DFT results

CaCuF4 (P21/c) was studied in WC, where its largest local magnetic moment (spin contribution) equals 0.721 μ_B.
Within HSE06, Cu2CoCrO4 (C2/m) is found to have a largest local magnetic moment (spin contribution) of 2.827 μ_B.
Within TASK, OsHBr6 (C2/m) (at 8 GPa) is found to have a largest local magnetic moment (spin contribution) of 1.718 μ_B.
Mg3FeO4 (Pm-3m) was studied in r2SCAN (remark: not the ground state), where its largest local magnetic moment (spin contribution) equals 3.449 μ_B.
SrRuTeO6 (P312) (-2.4% [0001] uniaxial strain) was studied in mBJ, where its largest local magnetic moment (spin contribution) equals 1.550 μ_B.
Within PBEsol+SOC, Sr2CoZnO2Se2 (P3m1) (-1.5% [11-20] uniaxial strain) (remark: not the ground state) is found to have a largest local magnetic moment (spin contribution) of 2.313 μ_B and a maximum magnitude of the site-projected orbital moment of 0.153 μ_B.
Mn8SeTe7 (P3m1) (on the lattice of Zn8SeTe7) was studied in HSE06, where its largest local magnetic moment (spin contribution) equals 4.618 μ_B.
Within LDA, Mg2V2I3Br5 (Cm) (remark: not the ground state) is found to have a largest local magnetic moment (spin contribution) of 2.530 μ_B.
Fe2CuAl3 (P4/mmm) (+1.5% uniaxial strain along [110]) was studied in HSE06 (remark: doubtful: a missing or small moment may come from starting with too little spin, or none), where its largest local magnetic moment (spin contribution) equals 0.002 μ_B.
CrRu2Sn (R-3m) was studied in HSE06, where its largest local magnetic moment (spin contribution) equals 2.920 μ_B.
Cs2LiMoF6 (Fm-3m) was studied in r2SCAN, where its largest local magnetic moment (spin contribution) equals 1.995 μ_B.
Within MS-B86bl, CaVO2 (R-3m) (remark: not the ground state) is found to have a largest local magnetic moment (spin contribution) of 2.585 μ_B.
LiRuF6 (R-3) was studied in LAK, where its largest local magnetic moment (spin contribution) equals 2.282 μ_B.
CoC2N2S2 (C2/m) (at 2 GPa) was studied in LDA, where its largest local magnetic moment (spin contribution) equals 0.562 μ_B. Experiment gives CoC2N2S2 (C2/m) at ambient pressure an ordered moment of 3.02 μB (for Co, 1.5 K, neutron powder diffraction).
Within HSE06, Ba2RuAlO6 (Fm-3m) (shear strain of +1.5% between the [110] and [001] directions) (remark: not the ground state) is found to have a largest local magnetic moment (spin contribution) of 1.771 μ_B, an E(ε) − E(0) of 1.169 meV per atom and a shear stress of 2.052 GPa.
Within PBEsol+SOC, EuOH (R-3m) ((0001)-plane biaxial strain: -4.5%, cell clamped out of plane) is found to have a largest local magnetic moment (spin contribution) of 5.995 μ_B and a maximum magnitude of the site-projected orbital moment of 0.807 μ_B.